First-principles data

Formula; Symmetry; Case; experiment; Theory; Remark; Mean electron mass [m_e]
MgPb3Se2Te2; Cmm2; -; -; DFT-LDA; -; 0.13
Ba4SiGe3N8; P-4; -; -; LAK; -; 1.06
Cu2ZnSnO4; P1; -; -; r2SCAN meta-GGA; -; 0.50
CsInSe; P4/nmm; -; -; HSE06 hybrid DFT; -; 0.45
Ga2Al2Te5Se; P1; -; -; HSE06 hybrid DFT; -; 0.24
ScGa5B2N8; P3m1; -; -; r2SCAN meta-GGA; -; 0.87
Al2In4SbPAs4; Cm; -; -; r2SCAN meta-GGA; -; 0.06
Zn3Mg2S4Se; I-4m2; -; -; DFT (PBEsol); -; 0.19
Ga2Si4O11; P-1; lattice fixed to that of Al2Si4O11; -; r2SCAN+D3(BJ); -; 0.50
SnSiO4; F-43m; -; -; DFT (PBEsol); -; 0.48
NaAg2AlF6; Fm-3m; external pressure of 3 GPa; -; r2SCAN meta-GGA; -; 0.49
pre-perovskite lead(II) titanate; I4/m; external pressure of 20 GPa; -; DFT (PBEsol); -; 0.95
sphalerite-type cadmium(II) selenide; -; biaxial ε∥ = +0.8%, (110) plane; CdSe (F-43m): electron mass 0.119 m_e (film, doped, 10.5 nm, 4.2 K, cyclotron resonance); r2SCAN meta-GGA; -; 0.09
Ga2Al8P4Sb5As; C2; +2% biaxial strain in the (001) plane, other dimensions held; -; r2SCAN meta-GGA; -; 0.18
GaAlSb2; Pmm2; -; -; r2SCAN meta-GGA; doubtful; 0.08
In3GaTa4O16; C2; on the lattice of In3GaV4O16; -; r2SCAN meta-GGA; doubtful; 1.08
In5GaP3As3; Cm; -; -; r2SCAN meta-GGA; -; 0.04
SrCa5Se6; C2/m; -; -; DFT (PBEsol); doubtful; 0.37
UBi2O6; P-3m1; -; -; HISS; -; 3.34
Sc2C3N6; R-3c; external pressure of 10 GPa; -; r2SCAN meta-GGA; -; 1.11
Sn4Se3Te; -; two-dimensional structure, both in-plane lattice constants changed by +2.25%; -; HSE06 hybrid DFT; -; 0.18
C6H8N2O2; P2_1/c; external pressure of 2 GPa; -; optB86b-vdW; -; 2.42
NbI5; P-1; at 2 GPa; -; r2SCAN+D3(BJ); -; 1.36
8H-carborundum; -; biaxial ε∥ = -2.4%, (11-20) plane; unstrained SiC (alpha, wurtzite, P63mc): electron mass 0.6 m_e (300 K); r2SCAN meta-GGA; -; 0.38
ScGa2AlN4; Pm; +6.75% shear deformation between [100] and [010]; -; GLLB-SC; -; 0.29
Cd2HgS2Te; Cm; -; -; r2SCAN meta-GGA; -; 0.07
CuMnO2; P-1; -; -; vdW-DF2; -; 1.14
Al8P7As; Fmm2; -; -; DFT (PBEsol); -; 0.31
Tl2SnI6; Fm-3m; -; -; mBJ; -; 0.21
silver thioaluminate; Pna2_1; +3% [001] uniaxial strain; -; HSE06 hybrid DFT; -; 0.24
Sr2MgSe3; P-3m1; -; -; WC; -; 0.40
Ca2AgCuAs2; P-6m2; -; -; r2SCAN meta-GGA; doubtful: the gap is so narrow that the bands may be inverted; 0.35